Simulation summary

[a learned potential, on a structure that the potential relaxed and DFT didn't] CrVO4 (#15): volume by a learned potential, on a structure that it relaxed and DFT didn't = 11.08 Å³ per atom, formation energy by a learned potential, on a structure that it relaxed and DFT didn't = -2.288 eV per atom, energy above rivals by a learned potential, on a structure that it relaxed and DFT didn't = 65 meV per atom [experiment: CrVO4 (Cmcm): volume 11.38 Å³/atom (diffraction)]
[a learned potential, on a structure that the potential relaxed and DFT didn't] HfMn2P2 (#164): volume by a learned potential, on a structure that it relaxed and DFT didn't = 14.94 Å³ per atom, formation energy by a learned potential, on a structure that it relaxed and DFT didn't = -0.789 eV per atom, energy above rivals by a learned potential, on a structure that it relaxed and DFT didn't = 111 meV per atom
[a learned potential, on a structure that the potential relaxed and DFT didn't] BaSiP2O8 (#12): volume by a learned potential, on a structure that it relaxed and DFT didn't = 12.25 Å³ per atom, formation energy by a learned potential, on a structure that it relaxed and DFT didn't = -2.982 eV per atom, energy above rivals by a learned potential, on a structure that it relaxed and DFT didn't = -26 meV per atom
[a learned potential, on a structure that the potential relaxed and DFT didn't] Mn2Rh12P7 (#174): volume by a learned potential, on a structure that it relaxed and DFT didn't = 13.63 Å³ per atom, formation energy by a learned potential, on a structure that it relaxed and DFT didn't = -0.696 eV per atom, energy above rivals by a learned potential, on a structure that it relaxed and DFT didn't = 48 meV per atom
[a learned potential, on a structure that the potential relaxed and DFT didn't] La4Cu5O11 (#12): volume by a learned potential, on a structure that it relaxed and DFT didn't = 13.03 Å³ per atom, formation energy by a learned potential, on a structure that it relaxed and DFT didn't = -2.236 eV per atom, energy above rivals by a learned potential, on a structure that it relaxed and DFT didn't = 42 meV per atom
[a learned potential, on a structure that the potential relaxed and DFT didn't] Ti2Co2In (#139): volume by a learned potential, on a structure that it relaxed and DFT didn't = 14.57 Å³ per atom, formation energy by a learned potential, on a structure that it relaxed and DFT didn't = -0.188 eV per atom, energy above rivals by a learned potential, on a structure that it relaxed and DFT didn't = 126 meV per atom
[a learned potential, on a structure that the potential relaxed and DFT didn't] SrW2H6 (P-1): volume by a learned potential, on a structure that it relaxed and DFT didn't = 8.97 Å³ per atom, formation energy by a learned potential, on a structure that it relaxed and DFT didn't = -0.061 eV per atom, energy above rivals by a learned potential, on a structure that it relaxed and DFT didn't = 158 meV per atom
[a learned potential, on a structure that the potential relaxed and DFT didn't] BeMnHBO5 (P21/c): volume by a learned potential, on a structure that it relaxed and DFT didn't = 7.61 Å³ per atom, formation energy by a learned potential, on a structure that it relaxed and DFT didn't = -2.208 eV per atom, energy above rivals by a learned potential, on a structure that it relaxed and DFT didn't = 69 meV per atom
[a learned potential, on a structure that the potential relaxed and DFT didn't] LiBC7 (#62): volume by a learned potential, on a structure that it relaxed and DFT didn't = 8.80 Å³ per atom, formation energy by a learned potential, on a structure that it relaxed and DFT didn't = -0.086 eV per atom, energy above rivals by a learned potential, on a structure that it relaxed and DFT didn't = 71 meV per atom
[a learned potential, on a structure that the potential relaxed and DFT didn't] TaAl (#227): volume by a learned potential, on a structure that it relaxed and DFT didn't = 16.55 Å³ per atom, formation energy by a learned potential, on a structure that it relaxed and DFT didn't = 0.038 eV per atom, energy above rivals by a learned potential, on a structure that it relaxed and DFT didn't = 339 meV per atom [experiment: TaAl (phase not stated): formation enthalpy -19.2 kcal/mol (298 K)]
[a learned potential, on a structure that the potential relaxed and DFT didn't] LiB2C5N (Pnma): volume by a learned potential, on a structure that it relaxed and DFT didn't = 8.88 Å³ per atom
[a learned potential, on a structure that the potential relaxed and DFT didn't] Tl2YAuS3 (#11): volume by a learned potential, on a structure that it relaxed and DFT didn't = 25.50 Å³ per atom, formation energy by a learned potential, on a structure that it relaxed and DFT didn't = -0.949 eV per atom, energy above rivals by a learned potential, on a structure that it relaxed and DFT didn't = 105 meV per atom
[a learned potential, on a structure that the potential relaxed and DFT didn't] Ta2Ni4Ir3Se (#139): volume by a learned potential, on a structure that it relaxed and DFT didn't = 14.48 Å³ per atom, formation energy by a learned potential, on a structure that it relaxed and DFT didn't = -0.464 eV per atom, energy above rivals by a learned potential, on a structure that it relaxed and DFT didn't = 47 meV per atom
[a learned potential, on a structure that the potential relaxed and DFT didn't] LiCo2Al (Fm-3m): volume by a learned potential, on a structure that it relaxed and DFT didn't = 11.34 Å³ per atom, formation energy by a learned potential, on a structure that it relaxed and DFT didn't = -0.081 eV per atom, energy above rivals by a learned potential, on a structure that it relaxed and DFT didn't = 218 meV per atom
[a learned potential, on a structure that the potential relaxed and DFT didn't] SiB5C (#8): volume by a learned potential, on a structure that it relaxed and DFT didn't = 8.48 Å³ per atom, formation energy by a learned potential, on a structure that it relaxed and DFT didn't = 0.029 eV per atom, energy above rivals by a learned potential, on a structure that it relaxed and DFT didn't = 142 meV per atom
[a learned potential, on a structure that the potential relaxed and DFT didn't] K2Fe4Co4Sn3Sb21 (#146): volume by a learned potential, on a structure that it relaxed and DFT didn't = 22.43 Å³ per atom, formation energy by a learned potential, on a structure that it relaxed and DFT didn't = -0.165 eV per atom, energy above rivals by a learned potential, on a structure that it relaxed and DFT didn't = 35 meV per atom
[a learned potential, on a structure that the potential relaxed and DFT didn't] NaBe8AlSb2O14 (#8): volume by a learned potential, on a structure that it relaxed and DFT didn't = 8.52 Å³ per atom, formation energy by a learned potential, on a structure that it relaxed and DFT didn't = -2.747 eV per atom, energy above rivals by a learned potential, on a structure that it relaxed and DFT didn't = 43 meV per atom
[a learned potential, on a structure that the potential relaxed and DFT didn't] BaVAs2 (#194): volume by a learned potential, on a structure that it relaxed and DFT didn't = 23.33 Å³ per atom, formation energy by a learned potential, on a structure that it relaxed and DFT didn't = -0.666 eV per atom, energy above rivals by a learned potential, on a structure that it relaxed and DFT didn't = 259 meV per atom
[a learned potential, on a structure that the potential relaxed and DFT didn't] Co6Pd8Sn (#147): volume by a learned potential, on a structure that it relaxed and DFT didn't = 13.49 Å³ per atom, formation energy by a learned potential, on a structure that it relaxed and DFT didn't = -0.119 eV per atom, energy above rivals by a learned potential, on a structure that it relaxed and DFT didn't = 68 meV per atom
[a learned potential, on a structure that the potential relaxed and DFT didn't] Ti2NiB3 (#63): volume by a learned potential, on a structure that it relaxed and DFT didn't = 9.44 Å³ per atom, formation energy by a learned potential, on a structure that it relaxed and DFT didn't = -0.860 eV per atom, energy above rivals by a learned potential, on a structure that it relaxed and DFT didn't = 31 meV per atom
[a learned potential, on a structure that the potential relaxed and DFT didn't] MgCN2HF (#62): volume by a learned potential, on a structure that it relaxed and DFT didn't = 10.89 Å³ per atom, formation energy by a learned potential, on a structure that it relaxed and DFT didn't = -1.159 eV per atom, energy above rivals by a learned potential, on a structure that it relaxed and DFT didn't = 114 meV per atom
[a learned potential, on a structure that the potential relaxed and DFT didn't] Ag2VO4 (#227): volume by a learned potential, on a structure that it relaxed and DFT didn't = 12.59 Å³ per atom, formation energy by a learned potential, on a structure that it relaxed and DFT didn't = -1.153 eV per atom, energy above rivals by a learned potential, on a structure that it relaxed and DFT didn't = 126 meV per atom
[a learned potential, on a structure that the potential relaxed and DFT didn't] LaCoC (#131): volume by a learned potential, on a structure that it relaxed and DFT didn't = 17.26 Å³ per atom, formation energy by a learned potential, on a structure that it relaxed and DFT didn't = -0.190 eV per atom, energy above rivals by a learned potential, on a structure that it relaxed and DFT didn't = 51 meV per atom
[a learned potential, on a structure that the potential relaxed and DFT didn't] LiScSi (#216): volume by a learned potential, on a structure that it relaxed and DFT didn't = 20.32 Å³ per atom, formation energy by a learned potential, on a structure that it relaxed and DFT didn't = -0.393 eV per atom, energy above rivals by a learned potential, on a structure that it relaxed and DFT didn't = 181 meV per atom